Simulation summary

vdW-DF3-opt1 gives tetragonal Ta2Si [No. 140] (+2.4% axial strain in the [110] direction) a volume of 16.2 Å³ per atom.

mBJ gives coesite (SiO2) [No. 15] ((100) biaxial strain, ε = -2%) a mean electron mass of 0.53 electron masses. In experiments on SiO2 (amorphous), the electron mass is 0.5 m_e (film, tunnelling effective mass, thermally grown thin oxide, Fowler-Nordheim tunnelling).

r2SCAN predicts that rhombohedral Y3O [No. 167] has a density of states within about 0.2 eV of the Fermi level of 0.978 states/eV per atom.

HSE12s predicts that monoclinic CoRuCu16 [No. 12] has a calculated band gap of 0.00 eV.

r2SCAN predicts that Ti6C3N2 [C2/m] (-1% biaxial strain in the (010) plane) has a longest distance from C to its first shell of neighbours of 2.176 Å and a strain normal to the (010) plane of 0.519 %.

GLLB-SC gives monoclinic ordered Hg0.2Zn0.8Se0.2Te0.8 [No. 8] (1.5 GPa) a calculated smallest direct gap of 1.047 eV.

AM05 gives tetragonal La5Ag4Cd [No. 123] (remark: doubtful: it includes the strain energy of another functional's geometry) an energy of formation of -0.16 eV per atom.

r2SCAN gives monoclinic Sc4As2Se3 [No. 12] an energy of formation of -1.65 eV per atom.

r2SCAN predicts that monoclinic ordered Sn0.5Ge0.5SSe [No. 8] has a calculated smallest direct gap of 0.797 eV.

PBEsol predicts that B2 PdCu has a density of states within about 0.2 eV of the Fermi level of 0.994 states/eV per atom and a mean Fermi velocity of 3.015 10⁵ m/s.

PBEsol gives orthorhombic YbCl2 [No. 58] a volume of 26.0 Å³ per atom. Experiment gives YbCl2 (Pbca) a volume of 25.61 Å³/atom (diffraction).

PBEsol gives trigonal PdAu3In6 [No. 156] a density of states within about 0.2 eV of the Fermi level of 0.371 states/eV per atom.

HSE06 gives monoclinic ordered Mg0.8Zn0.2Se0.2Te0.8 [No. 8] ((001) biaxial strain, ε = +0.75%) a calculated smallest direct gap of 2.852 eV, an energy relative to the unstrained cell of 0.611 meV/atom and a mean in-plane stress, positive in tension of 0.416 GPa.

r2SCAN gives monoclinic ordered In0.5Al0.5Te [No. 8] (remark: doubtful) a hole mass (harmonic mean over directions) of 0.522 m_e.

MACE-MPA-0 (machine-learned potential) gives rhombohedral Nb2CSe2 [No. 166] (relaxed from R-3m) (remark: doubtful: it includes the strain energy of another functional's geometry) an energy relative to the P-3m1 structure of 1.22 meV/atom.

MACE-MPA-0 (machine-learned potential) gives monoclinic NbSn2Se6 [No. 12] (remark: doubtful: it includes the strain energy of another functional's geometry) an energy of formation of -0.46 eV per atom.

HSE06 gives scheelite-type LuVO4 [No. 88] ((001) biaxial strain, ε = +1.6%) a mean electron mass of 2.07 electron masses.

SevenNet-l3i5 (machine-learned potential) predicts that monoclinic LuGaO3 [No. 12] has an energy of formation of -2.66 eV per atom.

PET-OMAD-S (machine-learned potential) predicts that monoclinic Li3AgH4Se4 [No. 3] (remark: doubtful: it relaxed to a cell whose proportions differ from the given one's by over 8%) has a bulk modulus of 19 GPa.

mBEEF gives Rb2KI3Br6 [C2/m] (remark: doubtful) a hole mass (harmonic mean over directions) of 1.604 m_e.

r2SCAN predicts that orthorhombic ScPO4 [No. 63] has an elastic Debye temperature of 647.3 K.

LDA gives monoclinic ordered RbAlSe1.5S0.5 [No. 6] an energy of formation of -1.17 eV per atom.

HSE06 predicts that CdAl4Se7 [C2/c] has a calculated band gap of 1.84 eV.

HSE06 predicts that orthorhombic ordered Sc0.5Ga0.5YN2 [No. 65] has a volume of 12.8 Å³ per atom.